{"formula": "stishovite (silica)", "measured": "volume 7.77 Å³/atom (300 K, diffraction)", "xc": "PET-MAD-S 1.6 (machine-learned potential)", "volume [Å³ per atom]": 7.8}
{"formula": "Zr₃SeTe₅", "sg": "P3m1, #156", "xc": "r²SCAN+D3(BJ)", "volume [Å³ per atom]": 30.0}
{"formula": "ordered RaSrSi₀.₅Ge₀.₅", "sg": "P-4m2, #115", "xc": "PET-MAD-S 1.6 (machine-learned potential)", "formation energy [eV per atom]": -0.49}
{"formula": "trigonal barium disilicide", "sg": "P-3m1, #164", "case": "(11-20)-plane biaxial strain: +0.75%", "measured": "unstrained BaSi2 (orthorhombic): band gap 1.3 eV (polycrystal, resistivity vs temperature)", "xc": "N12-SX", "computed band gap [eV]": 0.00}
{"formula": "ordered Cd₀.₇₅Hg₀.₂₅S₀.₂₅Se₀.₇₅", "sg": "P3m1, #156", "xc": "r²SCAN", "elastic Debye temperature [K]": 174.1}
{"formula": "La₂InTe", "sg": "Imma, #74", "xc": "GGA-PBEsol", "density of states within about 0.4 eV of the Fermi level [states/eV per atom]": 0.777, "energy relative to the R-3m order [meV/atom]": 6.064}
{"formula": "MnRhO₄", "sg": "P2₁, #4", "xc": "rVV10", "density [g/cm³]": 5.403, "mean distance to the nearest neighbour [Å]": 1.942, "lattice constant a [Å]": 2.987, "lattice constant b [Å]": 8.775, "lattice constant c [Å]": 5.203, "β of the conventional cell [°]": 90.29}
{"formula": "PdPtSi2", "sg": "Pmc21", "xc": "HSE06", "density of states within about 0.2 eV of the Fermi level [states/eV per atom]": 0.225, "shear modulus (Hill average) [GPa]": 74.50, "Young's modulus (Hill average) [GPa]": 196.5, "Poisson's ratio (Hill average)": 0.319, "longitudinal speed of sound in a polycrystal [km/s]": 5.282, "transverse speed of sound in a polycrystal [km/s]": 2.723}
{"formula": "Co₅Ag₃", "sg": "Pmm2, #25", "case": "at the lattice parameters of Co₅Pd₃", "xc": "GGA-PBEsol", "density of states within about 0.2 eV of the Fermi level [states/eV per atom]": 1.037, "spin polarisation near the Fermi level [%]": -69.55, "largest spin moment on one atom [μB]": 1.662}
{"formula": "Hf3Ga2", "sg": "P4/mbm", "case": "+3% biaxial strain in the (001) plane", "xc": "r²SCAN", "lattice constant a [Å]": 7.442, "lattice constant c [Å]": 3.478, "density [g/cm³]": 11.64, "mean distance to the nearest neighbour [Å]": 2.714, "shortest distance from Ga to its first shell of neighbours [Å]": 2.571, "longest distance from Ga to its first shell of neighbours [Å]": 2.956}
{"formula": "TiWAl₆", "sg": "C2/m, #12", "xc": "GGA-PBEsol", "formation energy [eV per atom]": -0.29}
{"formula": "Mo₂Sn₃Se₁₀", "sg": "C2/m, #12", "xc": "LDA", "remark": "doubtful: the cells may differ in a second way, such as a distortion that only some of them made, so their differences needn't come from the stated change", "density of states within about 0.4 eV of the Fermi level [states/eV per atom]": 0.463}
{"formula": "Ta7VC4", "sg": "Pm", "xc": "vdW-DF2", "density of states within about 0.4 eV of the Fermi level [states/eV per atom]": 0.332}
{"formula": "InGa₃BAs₅", "sg": "R3m, #160", "case": "at a pressure of 8 GPa", "xc": "WC", "computed band gap [eV]": 0.00}
{"formula": "Au₇Pt", "sg": "I4/mmm, #139", "xc": "EAM (force field)", "elastic constant C44 [GPa]": 41.68, "Poisson's ratio (Hill average)": 0.420, "longitudinal speed of sound in a polycrystal [km/s]": 3.256, "transverse speed of sound in a polycrystal [km/s]": 1.207, "elastic Debye temperature [K]": 159.6}
{"formula": "double perovskite Cs₂NaYbCl₆", "case": "(001)-plane biaxial strain: +1.2%", "xc": "HSE06", "remark": "doubtful", "hole mass (harmonic mean over directions) [m_e]": 1.915}
{"formula": "cubic antiperovskite Ba₃SnO", "case": "at a pressure of 2 GPa", "measured": "Ba3SnO (Pm-3m) at ambient pressure: volume 32.34 Å³/atom (diffraction)", "xc": "PBEsol+D3(BJ)", "volume [Å³ per atom]": 29.2}
{"formula": "MgIn2CdCl6", "sg": "R3", "xc": "LDA", "computed band gap [eV]": 2.25}
{"formula": "K₂Au₂HfTe₄", "sg": "C222, #21", "xc": "TASK", "remark": "doubtful", "mean electron effective mass [electron masses]": 0.37}
{"formula": "FeCoMn2", "sg": "Pmmm", "case": "on the lattice of FeCoPt2", "xc": "r²SCAN", "net magnetic moment [μB per atom]": 3.03}
{"formula": "gamma-TaNO", "case": "+1.6% biaxial strain parallel to (100), zero out-of-plane strain", "xc": "GGA-PBEsol", "energy relative to the unstrained cell [meV/atom]": 10.96, "mean in-plane stress, positive in tension [GPa]": 8.223}
{"formula": "Li₃MgIn₄", "sg": "P-4m2, #115", "xc": "r²SCAN", "volume [Å³ per atom]": 21.1}
{"formula": "Ge₂H₁₂B₂N₂", "sg": "P2₁/c, #14", "case": "at a pressure of 1 GPa", "xc": "r²SCAN+rVV10", "lattice constant a [Å]": 4.352, "lattice constant b [Å]": 7.154, "lattice constant c [Å]": 10.98, "density [g/cm³]": 2.184, "mean distance to the nearest neighbour [Å]": 1.254, "shortest distance from B to its first shell of neighbours [Å]": 1.214}
{"formula": "BaSmGe₂", "sg": "Cmcm, #63", "xc": "GGA-PBEsol", "computed band gap [eV]": 0.00}